Simulation summary

Calculations on MgCdSe₂ [P3m1] with GGA-PBEsol yield a c33 of 74.96 GPa, a c44 of 13.06 GPa, a Poisson's ratio (Voigt–Reuss–Hill average) of 0.366, a longitudinal wave speed c_L in a polycrystal of 3.924 km/s, a transverse elastic wave velocity in the polycrystal of 1.802 km/s and a Debye temperature from elastic wave velocities of 201.0 K.
Calculations on lanthanum sesquiselenide (La₂Se₃) [P3̄m1] with GGA-PBEsol yield a c33 of 46.09 GPa, a c44 of 34.93 GPa, a Poisson's ratio (Voigt–Reuss–Hill average) of 0.358, a longitudinal wave speed c_L in a polycrystal of 3.516 km/s, a transverse elastic wave velocity in the polycrystal of 1.656 km/s and a Debye temperature from elastic wave velocities of 180.8 K. Measurements on La2Se3 (Th3P4-defect structure, I-43d) find a Debye temperature of 347 K.
Calculations on K₂HgO₂ [I4/mmm] with GGA-PBEsol yield a c33 of 103.0 GPa, a c44 of 10.84 GPa, a Poisson's ratio (Voigt–Reuss–Hill average) of 0.292, a longitudinal wave speed c_L in a polycrystal of 3.307 km/s, a transverse elastic wave velocity in the polycrystal of 1.791 km/s and a Debye temperature from elastic wave velocities of 216.2 K.
Calculations on KYO₂ [R3̄m] with GGA-PBEsol yield a c33 of 144.8 GPa, a c44 of 36.17 GPa, a Poisson's ratio (Voigt–Reuss–Hill average) of 0.245, a longitudinal wave speed c_L in a polycrystal of 6.159 km/s, a transverse elastic wave velocity in the polycrystal of 3.579 km/s and a Debye temperature from elastic wave velocities of 471.8 K.
Calculations on nitratine (NaNO3) [R-3c] with GGA-PBEsol yield a c33 of 31.80 GPa, a c44 of 14.56 GPa, a Poisson's ratio (Voigt–Reuss–Hill average) of 0.292, a longitudinal wave speed c_L in a polycrystal of 4.567 km/s, a transverse elastic wave velocity in the polycrystal of 2.475 km/s and a Debye temperature from elastic wave velocities of 355.1 K. As measured, it has a C33 of 32.84 GPa (ultrasonic), a C44 of 12 GPa (by ultrasonic pulse echo, on a single crystal) and a longitudinal speed of sound of 5.31 km/s (298 K).
With GGA-PBEsol, we obtain for ZrSiC₂ [P3m1] a c33 of 226.8 GPa, a c44 of 32.61 GPa, a Poisson's ratio (Voigt–Reuss–Hill average) of 0.356, a longitudinal wave speed c_L in a polycrystal of 7.211 km/s, a transverse elastic wave velocity in the polycrystal of 3.412 km/s and a Debye temperature from elastic wave velocities of 484.1 K.
With GGA-PBEsol, we obtain for Mo₂Al₃ [I4/mmm] a c33 of 256.2 GPa, a c44 of 100.0 GPa, a polarization-averaged intraband plasma energy of 4.349 eV, a bare in-plane plasma frequency ω_p,ab of 4.533 eV, a Drude plasma energy ħω_p along the c axis of 3.955 eV and an orientationally averaged ρλ figure of merit of 12.13 10⁻¹⁶ Ω m².
Calculations on aluminum nitride (AlN) (at 15 gigapascals) with GGA-PBEsol yield a c33 of 390.7 GPa, a c44 of 115.1 GPa, a Poisson's ratio (Voigt–Reuss–Hill average) of 0.300, a longitudinal wave speed c_L in a polycrystal of 10.95 km/s, a transverse elastic wave velocity in the polycrystal of 5.851 km/s and a Debye temperature from elastic wave velocities of 909.4 K. When AlN (P63mc) at ambient pressure is measured, the C33 is 390 GPa, the C44 is 125 GPa, the Poisson's ratio is 0.26, the longitudinal speed of sound is 10400 m/s (single crystal, thickness extensional mode) and the transverse speed of sound is 6.4 km/s (from the single-crystal elastic constants). When AlN (hexagonal, P63mc) at ambient pressure is measured, the Debye temperature is 950 K (from elastic constants, from polycrystalline elastic constants).
Calculations on NaInSe₂ [R3̄m] with GGA-PBEsol yield a c33 of 61.08 GPa, a c44 of 22.59 GPa, a Poisson's ratio (Voigt–Reuss–Hill average) of 0.251, a longitudinal wave speed c_L in a polycrystal of 3.824 km/s, a transverse elastic wave velocity in the polycrystal of 2.206 km/s and a Debye temperature from elastic wave velocities of 253.5 K.
Calculations on BeZnSe₂ [R3m] ((0001)-plane biaxial strain: +0.5%) with GGA-PBEsol yield a c33 of 142.7 GPa, a c44 of 33.68 GPa, an E_strain of 0.304 meV atom⁻¹, an average in-plane stress (tensile positive) of 0.734 GPa, a Poisson's ratio (Voigt–Reuss–Hill average) of 0.273 and a longitudinal wave speed c_L in a polycrystal of 4.924 km/s.
Calculations on Sc₂InYN₄ [R3̄m] with GGA-PBEsol yield a c33 of 368.8 GPa, a c44 of 105.3 GPa, a Poisson's ratio (Voigt–Reuss–Hill average) of 0.241, a longitudinal wave speed c_L in a polycrystal of 7.717 km/s, a transverse elastic wave velocity in the polycrystal of 4.509 km/s and a Debye temperature from elastic wave velocities of 645.0 K.
With GGA-PBEsol, we obtain for zinc(II) oxide (ZnO) (+2.25% axial strain in the [0001] direction) a c33 of 234.2 GPa, a c44 of 34.95 GPa, an E_strain of 2.378 meV atom⁻¹, a σ (uniaxial, tension positive) of 3.447 GPa, a Poisson's ratio (Voigt–Reuss–Hill average) of 0.368 and a longitudinal wave speed c_L in a polycrystal of 5.870 km/s. Measurements on unstrained ZnO (P63mc) find a C44 of 42.3 GPa (single crystal) and a longitudinal speed of sound of 5.96 km/s (Voigt-Reuss-Hill average of measured elastic constants). Measurements on unstrained ZnO (zincite, P63mc) find a C33 of 210.9 GPa (single crystal, 298 K) and a Poisson's ratio of 0.357.
Calculations on ilmenite-type magnesium metasilicate (at 9 gigapascals) with GGA-PBEsol yield a c33 of 403.4 GPa, a c44 of 122.3 GPa, a Poisson's ratio (Voigt–Reuss–Hill average) of 0.257, a longitudinal wave speed c_L in a polycrystal of 10.44 km/s, a transverse elastic wave velocity in the polycrystal of 5.969 km/s and a Debye temperature from elastic wave velocities of 968.4 K. Experimentally, MgSiO3 (R-3) at ambient pressure has a C33 of 368 GPa (single crystal, Brillouin spectroscopy at room conditions), a longitudinal speed of sound of 10.01 km/s (Brillouin scattering) and a Debye temperature of 943 K (from elastic constants, from the density and sound velocities measured by Weidner and Ito). Experimentally, MgSiO3 (akimotoite, R-3) at ambient pressure has a Poisson's ratio of 0.24. Experimentally, MgSiO3 (ilmenite structure, R-3) at ambient pressure has a C44 of 106 GPa (298 K). Experimentally, MgSiO3 (ilmenite, R-3) at ambient pressure has a transverse speed of sound of 5.89 km/s (298 K, isotropic average from elastic moduli).
Calculations on beta-cristobalite silicon dioxide [I4̄2d] ((001)-plane biaxial strain: +1.5%) with GGA-PBEsol yield a c33 of 77.87 GPa, a c44 of 19.34 GPa, an E_strain of 0.693 meV atom⁻¹, an average in-plane stress (tensile positive) of 0.607 GPa, a Poisson's ratio (Voigt–Reuss–Hill average) of 0.047 and a longitudinal wave speed c_L in a polycrystal of 5.287 km/s. In experiments on unstrained SiO2 (amorphous, vitreous), the Poisson's ratio is 0.17 (298 K). In experiments on unstrained SiO2 (phase not stated), the longitudinal speed of sound is 5.9 km/s (ceramic, density 2.63 g/cm3, plate impact tests).
Calculations on α-lithium gallium oxide [R3̄m] with GGA-PBEsol yield a c33 of 210.8 GPa, a c44 of 52.37 GPa, a Poisson's ratio (Voigt–Reuss–Hill average) of 0.246, a longitudinal wave speed c_L in a polycrystal of 6.888 km/s, a transverse elastic wave velocity in the polycrystal of 3.998 km/s and a Debye temperature from elastic wave velocities of 638.3 K. Experiment gives LiGaO2 (orthorhombic, class 2mm, Pna21) a transverse speed of sound of 3500 m/s (piezoelectrically stiffened shear mode v4D).
With GGA-PBEsol, we obtain for α-Zr₂N₂S ((0001)-plane biaxial strain: +1.5%) a c33 of 246.8 GPa, a c44 of 99.98 GPa, an E_strain of 6.685 meV atom⁻¹, an average in-plane stress (tensile positive) of 4.942 GPa, a Poisson's ratio (Voigt–Reuss–Hill average) of 0.276 and a longitudinal wave speed c_L in a polycrystal of 6.885 km/s.